Simulation summary

crystal  symmetry  case  theory  remark  result  experiment
cubic YReNi₄  F4̄3m  -  r2SCAN+rVV10  -  magnetic moment 0.67 μB/atom  -
orthorhombic Sn₃Mg₂Se₂Te₃  Immm  +1.5% (001) biaxial strain  r2SCAN  -  atomic volume 28.7 Å³ per atom  -
tetragonal LaIr₂GaSi  I4mm  -  HSE06  -  theoretical bandgap energy 0.00 eV  -
tetragonal HfFe₄Zn₂Ge  P4/mmm  -  MACE-MPA-0 (machine-learned potential)  -  formation energy from the elements -0.01 eV atom⁻¹  -
monoclinic Ta₅Ag₃  C2/m  -  EAM (force field)  -  atomic volume 18.2 Å³ per atom  -
monoclinic Na₂UO₃  C2/m  -  r2SCAN+SOC  -  largest local spin magnetic moment μ_spin 1.923 μB; largest orbital moment magnitude on any atom 1.003 μB  -
Ga6PSb5  Pmmm  -  PBEsol  without LO-TO splitting  highest phonon wavenumber at q = 0 (without LO–TO splitting) 148 cm^-1  -
monoclinic Ba₂Mg₂Sb₃  C2/m  -  PET-OMat-S (machine-learned potential)  -  Hill shear modulus 19.76 GPa; Hill-averaged Young's modulus 49.26 GPa; VRH Poisson's ratio 0.246; longitudinal sound velocity vl (polycrystalline) 3.552 km/s; S-wave velocity of the polycrystalline material 2.061 km/s; Debye temperature from elastic constants 207.9 K  -
triclinic Ir₄Al₅  P1̄  -  PBEsol  doubtful: it relaxed to a cell whose proportions differ from the given one's by over 8%  atomic volume 14.1 Å³ per atom  -
rock salt cadmium(II) telluride  Fm3̄m  -1.5% (111) biaxial strain  PET-MAD-S 1.6 (machine-learned potential)  -  energy relative to the unstrained structure 3.549 meV/atom; average in-plane normal stress (+ tensile, − compressive) -1.355 GPa  -
orthorhombic La₄NiO₈  Cmmm  -  r2SCAN  -  atomic volume 13.8 Å³ per atom  -
monoclinic Pb₅Ge₃O₈  Cm  -  PBEsol  -  atomic volume 17.0 Å³ per atom  -
monoclinic Al₃TeSe₂  C2/m  -  HSE06+D3  -  atomic volume 27.9 Å³ per atom  -
ZrP2O6H2  P-3m1  -  rev-vdW-DF2  -  atomic volume 12.7 Å³ per atom  volume 12.89 Å³/atom (diffraction)
Pb4ZnSe4Te  P3m1  -  GFN1-xTB (tight binding)  -  atomic volume 27.0 Å³ per atom  -
cubic Co₄P₆N₁₂S  I4̄3m  -  PET-OMat-S (machine-learned potential)  not the ground state; without LO-TO splitting  highest phonon wavenumber at q = 0 (without LO–TO splitting) 1062 cm^-1  -